{"compound": "Ge3SeS5", "space_group": "R3", "method": "SCAN+rVV10", "conduction-band effective mass [m_e]": 0.35}
{"compound": "orthorhombic Ag5Zr", "space_group": "Cmmm", "system": "on the lattice of ZrPd5", "method": "PET-OMat-S (machine-learned potential)", "min. optical phonon freq. at Γ (imag. as negative) [cm-1]": 124.5}
{"compound": "tetragonal B5CZr6", "space_group": "P4/mmm", "method": "HISS", "computed band gap E_g [eV]": 0.00}
{"compound": "trigonal Na6OPo2", "space_group": "P-3m1", "method": "PET-MAD-S 1.6 (machine-learned potential)", "V/N [Å3/atom]": 24.6}
{"compound": "Hf3Pt3Ge2C", "space_group": "I-4m2", "system": "on the lattice of Ti3Pt3Ge2C", "method": "r2SCAN", "remark": "without LO-TO splitting", "ω_max(Γ) [cm-1]": 329}
{"compound": "cubic NiSi2", "space_group": "Fm-3m", "system": "+1.5% biaxial strain in the (110) plane", "method": "MACE-MPA-0 (machine-learned potential)", "min. optical phonon freq. at Γ (imag. as negative) [cm-1]": 245.7}
{"compound": "tetragonal CuO", "space_group": "P4_2/mmc", "method": "r2SCAN", "resistivity–mean free path product in the basal plane [10⁻¹⁶ Ω m²]": 16.03, "c-axis resistivity–mean free path product [10⁻¹⁶ Ω m²]": 8.052}
{"compound": "trigonal CN3TaTi3", "space_group": "P3m1", "system": "on the lattice of TaW3CN3", "method": "PBEsol", "magnetic moment [μB per atom]": 0.08}
{"compound": "tetragonal InV2", "space_group": "I4/mmm", "system": "+1.5% uniaxial strain along [001]", "method": "PBEsol+DMFT", "largest long-lived d-shell local moment in the paramagnetic state [μ_B]": 0.270, "highest instantaneous on-site magnetic moment of the d electrons [μ_B]": 1.939, "mass enhancement m*/m": 1.375}
{"compound": "Sr2Mg4BiSb3", "space_group": "Amm2", "method": "PBEsol+D3(BJ)", "bulk modulus B [GPa]": 42}
{"compound": "tetragonal Au2InZn3", "space_group": "P-4m2", "method": "MACE-MPA-0 (machine-learned potential)", "remark": "without LO-TO splitting", "ω_max(Γ) [cm-1]": 149}
{"compound": "tetragonal IrW", "space_group": "P4/mmm", "method": "LAK", "V/N [Å3/atom]": 15.1, "measured": "IrW (Pmma): volume = 14.78 Å³/atom (diffraction)"}
{"compound": "monoclinic Au2O6ScY", "space_group": "P2/m", "method": "SevenNet-0 (machine-learned potential)", "bulk modulus B [GPa]": 115}
{"compound": "Nb2W3Ta4", "space_group": "P-3m1", "system": "on the lattice of Nb2W3Mo4", "method": "PBEsol", "mean density of states in a window of roughly ±0.2 eV centred on E_F [states/eV per atom]": 0.849}
{"compound": "monoclinic ordered Sn0.25Si0.375Ge0.375", "space_group": "Cm", "method": "HSE06", "empirically predicted hardness H_V [GPa]": 7.523, "longitudinal wave speed c_L in a polycrystal [km/s]": 5.477, "shear sound speed (polycrystalline) [km/s]": 3.290, "θ_D from the mean sound velocity [K]": 373.9}
{"compound": "ScGaAlN3", "space_group": "Imm2", "method": "PBEsol", "min. optical phonon freq. at Γ (imag. as negative) [cm-1]": 159.7, "mean clamped-ion dielectric constant": 7.922, "n_∞ (orientational average)": 2.814}